Calculations on disodium chromate [Cmcm] with DFT-r2SCAN (remark: without LO-TO splitting) yield a top zone-centre optical mode of 980 1/cm.
Calculations on Mg3Ti2O7 [Cmc2_1] with DFT-r2SCAN (remark: without LO-TO splitting) yield a top zone-centre optical mode of 776 1/cm.
Calculations on Sc5Ge3 [P6_3/mcm] with DFT-r2SCAN (remark: without LO-TO splitting) yield a top zone-centre optical mode of 308 1/cm.
Calculations on SrSeO4 [P21/c] with DFT-r2SCAN (remark: without LO-TO splitting) yield a top zone-centre optical mode of 907 1/cm.
With DFT-r2SCAN, we obtain for Ta2FePdSn2 [I-42d] (remark: without LO-TO splitting) a top zone-centre optical mode of 283 1/cm.
Calculations on Ag3TaS4 [Pmn2_1] with DFT-r2SCAN (remark: without LO-TO splitting) yield a top zone-centre optical mode of 428 1/cm.
With DFT-r2SCAN, we obtain for aluminum antimonate [I4_1md] (remark: without LO-TO splitting) a top zone-centre optical mode of 828 1/cm.
With r2SCAN+U, we obtain for iron(III) phosphite [P6_3/m] (remark: without LO-TO splitting) a top zone-centre optical mode of 2519 1/cm.
With DFT-r2SCAN, we obtain for MgH4C4O6 [C2/c] (remark: without LO-TO splitting) a top zone-centre optical mode of 3256 1/cm.
With r2SCAN+rVV10, we obtain for Hg5SeS4 [P3m1] (remark: without LO-TO splitting) a top zone-centre optical mode of 285 1/cm.
Calculations on YAuSnS3 [Pnma] with DFT-r2SCAN (remark: without LO-TO splitting) yield a top zone-centre optical mode of 365 1/cm.
Calculations on zirconium nickel tin half-Heusler with DFT-r2SCAN (remark: without LO-TO splitting) yield a top zone-centre optical mode of 226 1/cm.
Calculations on Tl2PbZrS4 [C2/c] with r2SCAN+rVV10 (remark: without LO-TO splitting) yield a top zone-centre optical mode of 317 1/cm.
With r2SCAN+rVV10, we obtain for Li2In2GeSe6 [Cc] (remark: without LO-TO splitting) a top zone-centre optical mode of 324 1/cm.
With r2SCAN+rVV10, we obtain for Cs3OCl [Pnma] (remark: without LO-TO splitting) a top zone-centre optical mode of 318 1/cm.
With DFT-r2SCAN, we obtain for BeZnSn2As4 [I-42m] (remark: without LO-TO splitting) a top zone-centre optical mode of 482 1/cm.
Calculations on VP2O6 [C2/c] with r2SCAN+U (remark: without LO-TO splitting) yield a top zone-centre optical mode of 1274 1/cm.
Calculations on Ca2MgIrO6 [P21/c] with DFT-r2SCAN (remark: without LO-TO splitting) yield a top zone-centre optical mode of 759 1/cm.
With r2SCAN+rVV10, we obtain for AlPSe2S2 [P222] (remark: without LO-TO splitting) a top zone-centre optical mode of 590 1/cm.
Calculations on β-iron tetraphosphide [C2/c] with DFT-r2SCAN (remark: without LO-TO splitting) yield a top zone-centre optical mode of 533 1/cm.
Calculations on palladium thiophosphate [P-3m1] with r2SCAN+rVV10 (remark: without LO-TO splitting) yield a top zone-centre optical mode of 717 1/cm. In the lab, it shows a highest zone-centre phonon of 720 cm⁻¹ (Raman).
With r2SCAN+rVV10, we obtain for Cs2AgNbS4 [Fddd] (remark: without LO-TO splitting) a top zone-centre optical mode of 439 1/cm.
With r2SCAN+U, we obtain for calcium chromate(V) [C2] (remark: without LO-TO splitting) a top zone-centre optical mode of 879 1/cm.
Calculations on Ca3HfZr2N6 [C2/m] with DFT-r2SCAN (remark: without LO-TO splitting) yield a top zone-centre optical mode of 621 1/cm.